Computed values

DFT-PBE run on B1 LiH(001) slab, 4.0 Å thick finished: calculated energy gap = 2.26 eV
PBE0@PBE run on AlAs, (110)-oriented slab, approx. thickness 10 Å, Sb instead of the outermost As finished: calculated energy gap = 1.47 eV
HSE06@PBE run on corundum-type In2O3 (space group R-3c) finished: calculated energy gap = 2.92 eV [experiment: optical gap = 3.7 eV (corundum (α))]
HSE06@PBE run on cristobalite-type BAsO₄(100) slab, 4.5 Å thick finished: calculated energy gap = 4.69 eV
DFT-r2SCAN run on ThGeTe (space group I4/mmm) finished: calculated energy gap = 0.00 eV
PBE+D3(BJ) run on tetragonal BiOCl (space group P4/nmm), sheet, 1 layer finished: calculated energy gap = 2.80 eV [experiment: bulk BiOCl (tetragonal, P4/nmm): band gap = 3.2 eV]
GFN1-xTB (tight binding) run on SiGe₃ (space group Cm) finished: calculated energy gap = 0.27 eV
PBE0@PBE run on BaSr3F4I4, sheet finished: calculated energy gap = 6.31 eV
DFT-PBEsol run on MgCd3Se2S2 (space group Pm) finished: calculated energy gap = 1.04 eV
HSE06@PBE run on Sn₃GeO₄ (space group I4mm), isolated sheet, thickness of 2 layers (remark: doubtful: the step to a band edge, which was taken from another method's bands, may not hold here) finished: calculated energy gap = 2.00 eV
r2SCAN+D3(BJ) run on In3GaBi4 (space group I-42m), (001) surface, 9.8 Å film finished: calculated energy gap = 0.00 eV
B3LYP run on TiHfPb₂O₆ (space group Amm2) finished: calculated energy gap = 3.87 eV
HSE06@PBE run on YCl₃ (space group C2/m), isolated sheet, thickness of 2 layers finished: calculated energy gap = 6.42 eV
HSE06@PBE run on NbYO₄ (space group P2₁) finished: calculated energy gap = 4.82 eV [experiment: NbYO4 (C2/c): band gap = 4.1 eV (powder, absorption edge and luminescence excitation)]
HSE06@PBE run on BiSbS₃ (space group Cm) finished: calculated energy gap = 1.16 eV
DFT-PBE run on NbTa₅C₃ (space group Cm) finished: calculated energy gap = 0.00 eV
DFT (LDA) run on W₂NbS₆ (space group Cm), isolated sheet, 1L finished: calculated energy gap = 0.00 eV
HSE06@PBE run on Na₄OBr₂(001) slab (space group I4/mmm), 14.5 Å thick finished: calculated energy gap = 3.77 eV
DFT-PBE run on Sn₂TaS₅Se (space group Cm) finished: calculated energy gap = 0.00 eV
DFT-PBEsol run on TaAlLi₄O₆(010) slab (space group Amm2), 10.3 Å thick finished: calculated energy gap = 3.23 eV
DFT-PBEsol run on GeSiO₄(110) slab (space group C222₁), 15.0 Å thick finished: calculated energy gap = 4.19 eV
HSE06@PBE run on SnGeO₄ (space group I4₁/a) finished: calculated energy gap = 2.54 eV
vdW-DF-cx run on LaTaO4 (space group P2/c) finished: calculated energy gap = 3.96 eV
HSE06@PBE run on wurtzite InP(10-10) slab (space group P6₃mc), 10.9 Å thick finished: calculated energy gap = 1.54 eV [experiment: InP (P63mc): band gap = 1.42 eV (nanostructure, 300 K, photoluminescence)]
DFT (LDA) run on BiGa₃O₇ (space group R3m) finished: calculated energy gap = 0.42 eV
HSE06@PBE run on rutile SnO₂(001) slab (space group P4₂/mnm), 4.8 Å thick finished: calculated energy gap = 2.01 eV [experiment: bulk SnO2 (P42/mnm): band gap = 3.5 eV (approximate)]
DFT (LDA) run on BiSbTe₃ (space group P2₁/m), isolated sheet, 1L finished: calculated energy gap = 0.80 eV
HSE06@PBE run on body-centered tetragonal ZnO(100) slab, 8.4 Å thick finished: calculated energy gap = 2.79 eV [experiment: bulk ZnO (P63mc): band gap = 3.2 eV (bulk)]
HSE06@PBE run on c-BN(110) slab, 3.8 Å thick finished: calculated energy gap = 1.95 eV [experiment: bulk BN (cubic, F-43m): band gap = 6.0 eV]
PBE0 run on Bi₂Sb₆SeSTe₁₀ (space group Pm) finished: calculated energy gap = 0.77 eV
DFT-PBE run on HfGe2 (space group Cmcm), (010) surface, 14.7 Å film finished: calculated energy gap = 0.00 eV [experiment: bulk HfGe2 (Cmcm): band gap = 0 eV (a metal, no gap)]
DFT-PBEsol run on TiO2(B) (space group C2/m), (110) surface, 10.7 Å film finished: calculated energy gap = 2.76 eV [experiment: TiO2 (TiO2 (B), C2/m): band gap = 3.0 eV (n-type)]